Calculated properties

When ordered MgSe0.8Te0.2 (I-4m2) is calculated with PBEsol+D3(BJ), the heat of formation is -1.08 eV per atom. When ordered Sr0.5Ca0.5S (P4/mmm) is calculated with HSE06@PBE, the computed direct gap Eg,dir is 3.572 eV. When rocksalt CdS is calculated with DFT-PBEsol, the heat of formation is -0.56 eV per atom. Experimentally, CdS (greenockite, P63mc) has a formation enthalpy of -161.9 kJ/mol (298.15 K). When LiIO3 (P63) (+2% biaxial strain in the (0001) plane) is calculated with GW (G0W0 from PBE), the computed direct gap Eg,dir is 5.807 eV. We ran MACE-MPA-0 (machine-learned potential) on Mo2W (Fmmm) (-2% [010] uniaxial strain) and found that its strain energy per atom is 6.541 meV per atom and its σ (uniaxial, tension positive) is -6.680 GPa. When AsBO3Sr3 (P6_3/mmc) is calculated with r²SCAN+D3(BJ)-ATM (remark: doubtful), the harmonic average of the effective mass of holes over crystal directions is 1.166 mₑ. When Be3Cd2Se7Zn2 (R3m) is calculated with MACE-MPA-0+D3(BJ) (machine-learned potential), the heat of formation is -0.60 eV per atom. We ran DFT-PBEsol on Al5CoCuNi3 (P4mm) and found that its heat of formation is -0.58 eV per atom. We ran PET-MAD-S 1.6 (machine-learned potential) on BIn5N6 (P3m1) and found that its heat of formation is 0.02 eV per atom. We ran HSE06@PBE on CdMgS3Zn (P3m1) ((0001) biaxial strain, ε = -1.2%) and found that its computed band gap is 2.56 eV. When CMnNa3O7P (P2_1/m) (-0.8% [010] uniaxial strain) is calculated with DFT-PBEsol, the magnetic moment per atom is 0.38 μB/atom. When AlLa2O6Ru (P4/mmm) (under 3 GPa pressure) is calculated with DFT-PBE (remark: doubtful), the largest atomic spin magnetic moment is 0.301 μB. When ordered In0.25Ga0.75Sb (Pmm2) is calculated with SCAN (remark: doubtful: it includes the strain energy of another functional's geometry), the heat of formation is -0.14 eV per atom. We ran DFT-r2SCAN on beta-NOTa (P2_1/c) and found that its shortest bond length from Ta to its first coordination sphere is 2.012 Å and its maximum distance from Ta to its first-shell neighbors is 2.166 Å. When HgPt2Te3 (P-3m1) ((0001) biaxial strain, ε = -3%) is calculated with DFT-r2SCAN, the out-of-plane strain normal to (0001) is 3.279 %. When BiO6Pb2Ta (Fm-3m) is calculated with DFT-PBE, the heat of formation is -1.64 eV per atom. We ran PET-OMat-S (machine-learned potential) on L12 FePd3 ((001) biaxial strain, ε = -2.4%) and found that its strain energy per atom is 9.783 meV per atom and its average in-plane stress (σxx + σyy)/2 (tensile > 0) is -4.661 GPa. We ran r²SCAN+D3(BJ) on HfPtTe4 (P2/m) (under 4 GPa pressure) and found that its lattice parameter a is 5.986 Å, its lattice parameter b is 3.951 Å, its length of lattice vector c is 6.619 Å, its crystallographic density Dx is 9.379 g cm⁻³, its average nearest-neighbor distance is 2.740 Å and its shortest bond length from Te to its first coordination sphere is 2.676 Å. We ran SCAN on HfS4Sn (Imma) and found that its conduction-band effective mass is 0.24 mₑ. We ran vdW-DF-cx on ordered Hf0.25Zr0.75O2 (Amm2) ((001) biaxial strain, ε = -1%) and found that its conduction-band effective mass is 0.85 mₑ. We ran DFT-PBE on Cu3NaO2 (R-3m) and found that its heat of formation is -0.60 eV per atom. When TaNb2P3 (I4/mmm) (at 8 GPa) is calculated with DFT-PBEsol, the lattice parameter a is 3.504 Å, the length of lattice vector c is 14.87 Å, the crystallographic density Dx is 8.357 g cm⁻³, the average nearest-neighbor distance is 2.461 Å, the shortest bond length from P to its first coordination sphere is 2.456 Å and the maximum distance from P to its first-shell neighbors is 2.519 Å. We ran WC on ordered W0.5Mo0.5 (Cmmm) ((001) biaxial strain, ε = -3.6%) (remark: without LO-TO splitting) and found that its highest optical phonon frequency at Γ is 252 cm^-1. When NZr (P6_3/mmc) (-3% [1-100] uniaxial strain) is calculated with DFT-PBEsol (remark: doubtful), the Fermi velocity averaged over the Fermi surface is 4.717 10⁵ m/s. When LaO4Ta (Cmmm) is calculated with HSEsol, the computed band gap is 3.77 eV. We ran HSE06@PBE on NbS2Se2Tl3 (Fmm2) and found that its computed band gap is 2.39 eV. When V2Se5 (Cmmm) is calculated with DFT-PBE, the heat of formation is -0.29 eV per atom. When cubic O3RuSr (Pm-3m) (under 5 GPa pressure) is calculated with DFT (LDA), the average DOS within approximately ±0.2 eV of the Fermi level is 0.942 states/eV per atom, the spin polarisation near the Fermi level is 4.66 % and the largest atomic spin magnetic moment is 0.258 μB. When O3RuSr (Pnma) at ambient pressure is measured, the ordered moment is 1.4 μB (for Ru, neutron powder diffraction). When rocksalt GaN ((001) biaxial strain, ε = -4.5%) is calculated with PBE+D2, the average volume per atom is 9.2 A^3/atom. In experiments on unstrained GaN (P63mc), the volume is 11.52 Å³/atom (diffraction). We ran DFT-PBEsol on an atomically thin sheet of C2CoN2S2 (uniaxially strained in-plane by +6%, normal to a shortest lattice vector, remaining dimensions unchanged) and found that its work function is 5.09 eV. We ran DFT-PBE on HfTi2Nb2N5 (R3m) (-1% uniaxial strain along [0001]) and found that its lattice parameter a is 3.100 Å, its length of lattice vector c is 37.73 Å, its crystallographic density Dx is 8.410 g cm⁻³, its average nearest-neighbor distance is 2.180 Å, its shortest bond length from Nb to its first coordination sphere is 2.200 Å and its maximum distance from Nb to its first-shell neighbors is 2.221 Å. When CsCl-type HfPt is calculated with DFT-PBEsol, the average DOS within approximately ±0.2 eV of the Fermi level is 0.778 states/eV per atom.